Q: What does MACE-MPA-0 (machine-learned potential) give for a S substitutional on As (SAs) in Cs2GeAs2 [Ibam, #72] (1 in every 12 substituted)?
A: The ΔE_sub is -0.9 eV.

Q: What does r²SCAN give for the (101) face of Sn2Ni4Ca [I4/mcm, #140] (d_slab = 8.1 Å)?
A: The D(E) averaged from about 0.2 eV below to about 0.2 eV above E_F is 0.686 states/eV per atom.

Q: What does r2SCAN+SOC give for AuZr2C [Cmcm, #63]?
A: The D(E) averaged from about 0.2 eV below to about 0.2 eV above E_F is 0.566 states/eV per atom.

Task: estimate the PET-OMat-S (machine-learned potential) result for fcc Ag.
Answer: V/N 18 A^3/atom
As measured, it has a volume of 16.87 Å³/atom (diffraction).

Task: estimate the r2SCAN+D3(BJ) result for a neutral C monovacancy (v_{C}) (site 4 of 6) in VSiC2 [P3m1, #156] (pure-element reservoirs, 48-atom supercell) (remark: doubtful: it includes the strain energy of another functional's geometry).
Answer: formation energy E_f 2.7 eV

Task: estimate the r2SCAN+rVV10 result for a Sn substitutional on Mg (SnMg) (site 1 of 2) in Rh4FeZrMg2 [P4/mmm, #123] (1 in every 8 substituted) (remark: doubtful: it includes the strain energy of another functional's geometry).
Answer: ΔE_sub -0.2 eV

Task: estimate the HSE06 result for a neutral Sc monovacancy (VSc) (site 2 of 4) in Al3Sc5N8 [P-4, #81] (periodic cell with 32 atoms).
Answer: M_tot per cell 1 Bohr magnetons and largest local magnetic moment (spin contribution) 0.175 Bohr magnetons

Task: estimate the SevenNet-0 (machine-learned potential) result for the (110) face of RhIr2 [I4/mmm, #139] (d_slab = 9.5 Å).
Answer: surface energy per unit area 2.3 J m-2

Q: What does MACE-MPA-0 (machine-learned potential) give for Cu2AgInP2O8 [C2/m]?
A: The ω_max(Γ) of the simulation cell is 1072 cm⁻¹.

Task: estimate the PBEsol+U result for SrCa3Mg [Pm-3m].
Answer: D(E) averaged from about 0.4 eV below to about 0.4 eV above E_F 1.115 states/eV per atom

Q: What does r²SCAN give for neutral antisite Y on the Zn sublattice (YZn) in ZnRhY [P31m, #157] (pure-element reservoirs, 27-atom supercell)?
A: The formation energy E_f is 0.5 eV.

Task: estimate the LDA result for Ru3Nb [I4/mmm, #139].
Answer: D(E) averaged from about 0.2 eV below to about 0.2 eV above E_F 1.070 states/eV per atom and average v_F 4.609 10⁵ m/s

Task: estimate the HSE06 result for the (110) surface of Sr3Cu4Al2 [C2/m] (12.0 Å film) (remark: doubtful: it includes the strain energy of another functional's geometry).
Answer: surface energy per unit area 0.9 J m-2

Q: What does DD-RSH-CAM give for a Se substitutional on O (SeO) (site 6 of 6) in NbLaCa2O6 [Pc, #7] (1 in every 24 substituted)?
A: The calculated largest energy gap near the Fermi level is 5.367 eV and the calculated gap between the highest occupied and lowest unoccupied levels is 5.367 eV.

Task: estimate the HISS result for a neutral Bi monovacancy (VBi) (site 1 of 2) in RuBi2CaO6 [R3, #146] (periodic cell with 30 atoms).
Answer: M_tot per cell 9 Bohr magnetons and largest local magnetic moment (spin contribution) 1.967 Bohr magnetons

Q: What does HSE06 give for the (100) face of ZnGdAsO [P4/nmm, #129] (d_slab = 3.9 Å)?
A: The E_vac − E_CBM is 3.0 eV.

Q: What does PBEsol give for BaSrAg4Sn2S4Se4 [P2]?
A: The V/N is 25 A^3/atom.

Q: What does HSE06 give for InCs3Br4 [I4/mmm, #139]?
A: The bulk modulus is 12 GPa.

Task: estimate the HSE06 result for a 2D form of SrGe2P2 [R-3m, #166] (2-layer slab).
Answer: valence band maximum below the vacuum level 4.0 eV

Task: estimate the HSE06 result for Fr3HBrF [C2/m] (remark: doubtful: the cell and its end members may not have kept one structure).
Answer: alloy formation enthalpy from the P-3m1 parent compounds Fr3HF2 and Fr3HBr2 46.92 meV/atom

Task: estimate the CAM-B3LYP result for Zn4HgSSe4 [F222, #22].
Answer: calculated energy gap 4.6 eV

Task: estimate the HSE06+D3(BJ) result for a neutral O monovacancy (VO) (site 3 of 4) in GeNO2 [Pm, #6] (pure-element reservoirs, 32-atom supercell) (remark: doubtful: it includes the strain energy of another functional's geometry).
Answer: formation energy E_f 3.8 eV

Q: What does PBEsol+DMFT give for MoTa4 [R-3m, #166]?
A: The largest lasting magnetic moment of any d shell in the paramagnetic regime is 0.086 Bohr magnetons, the largest unscreened (instantaneous) d-shell local moment is 1.718 Bohr magnetons and the quasiparticle mass enhancement is 1.015.

Q: What does PBEsol+D3(BJ) give for a 2D form of MgTe [R-3m, #166] (4-layer slab)?
A: The valence band maximum below the vacuum level is 5.7 eV.

Task: estimate the r2SCAN+rVV10 result for Ru substituting for Sb in Sb2Se2Te [R-3m] (1 in 14).
Answer: lattice parameter a 4.086 Å, lattice parameter c 29.35 Å, mean distance between the dopant and its 6 nearest neighbours 2.622 Å and lattice volume change on a per-atom basis -2.870 %

Task: estimate the HSEsol result for Ir6Hf5Mg [Immm, #71].
Answer: calculated energy gap 0.0 eV

Q: What does DD-r2SCANH give for a neutral Ir monovacancy (VIr) in AlIrTaLi [F-43m, #216] (periodic cell with 32 atoms)?
A: The M_tot per cell is 1 Bohr magnetons and the largest local magnetic moment (spin contribution) is 0.096 Bohr magnetons.

Q: What does rev-vdW-DF2 give for SrNiGe3 [I4mm]?
A: The D(E) averaged from about 0.2 eV below to about 0.2 eV above E_F is 0.345 states/eV per atom.

Q: What does rVV10 give for a 2D form of Ga4TeS3 [Cm, #8] (2-layer slab)?
A: The cleavage energy E_cl is 0.3 J m-2.

Q: What does HSE06 give for Sc substituting for Ti (site 2 of 3) in MgTi5Ni6 [C2/m] (1 in 10)?
A: The ΔE_sub is -0.2 eV.

Q: What does r2SCAN+SOC give for neutral H in an interstitial position (H_{i}) in VTi2Ta3C6 [P-1, #2] (periodic cell with 24 atoms)?
A: The D(E) averaged from about 0.4 eV below to about 0.4 eV above E_F is 0.306 states/eV per atom.

Task: estimate the MS-B86bl result for the (001) face of Mg2NF [I41/amd, #141] (d_slab = 10.0 Å).
Answer: E_vac − E_CBM 1.8 eV